Task: estimate the SevenNet-0 (machine-learned potential) result for Ga1 Pt2 Sb1 (space group Pmn21, orthorhombic).
Answer: atomic volume 18.4 A^3/atom

Q: What does DFT-PBEsol give for Co1 Si2 V1 (space group P4/mmm, tetragonal)?
A: The atomic volume is 11.4 A^3/atom.

Q: What does DFT-PBE give for K3 Nb1 O8 (space group I-42m, tetragonal)?
A: The atomic volume is 16.0 A^3/atom.

Task: estimate the DFT-r2SCAN result for C3 Hf2 N1 Ti2 (space group R-3m, rhombohedral) (ε_biax = +2% in the (0001) plane).
Answer: atomic volume 11.5 A^3/atom

Experimentally, Pt (Fm-3m) has a volume of 15.08 Å³/atom (diffraction).
Task: estimate the DFT-PBEsol result for Pt (space group Fm-3m).
Answer: atomic volume 15.0 A^3/atom

As measured, unstrained InSb (F-43m) has a volume of 33.85 Å³/atom (diffraction).
Q: What does PET-MAD-S 1.6 (machine-learned potential) give for wurtzite InSb (ε_biax = +2% in the (10-10) plane)?
A: The atomic volume is 35.9 A^3/atom.

Q: What does DFT-PBEsol give for HfTiGe2 (space group Pmn21)?
A: The atomic volume is 16.9 A^3/atom.

As measured, unstrained Ge (Fd-3m) has a volume of 22.64 Å³/atom (298 K, diffraction).
Task: estimate the PET-OMAD-S (machine-learned potential) result for 4H-Ge (space group P63/mmc) (+1% biaxial strain in the (0001) plane).
Answer: atomic volume 23.1 A^3/atom

Task: estimate the PET-MAD-S 1.6 (machine-learned potential) result for Pb4SeTe3 (space group R-3m).
Answer: atomic volume 33.7 A^3/atom

Q: What does EAM (force field) give for Cu1 Mo9 Ti2 (space group C2/m, monoclinic)?
A: The atomic volume is 15.7 A^3/atom.

Task: estimate the DFT-PBE result for Ge1 O6 Si2 (space group C2, monoclinic) (ε_[001] = -0.8%, uniaxial).
Answer: atomic volume 13.6 A^3/atom

Q: What does DFT-PBEsol give for P8 Si3 Sn3 (space group P-6, hexagonal)?
A: The atomic volume is 24.6 A^3/atom.

Task: estimate the DFT-PBE result for Ga1 In4 P5 (space group Imm2, orthorhombic) (ε_[001] = -1.5%, uniaxial).
Answer: atomic volume 25.3 A^3/atom

Q: What does DFT-PBEsol give for CsRbSn2Cl6 (space group P4/mmm) (at 4 GPa)?
A: The atomic volume is 29.5 A^3/atom.

Task: estimate the DFT-PBE result for Mo1 P12 V2 (space group C2/c, monoclinic).
Answer: atomic volume 15.6 A^3/atom

Q: What does MACE-MPA-0 (machine-learned potential) give for Sr3Ru2O5Br2 (space group I4/mmm)?
A: The atomic volume is 17.7 A^3/atom.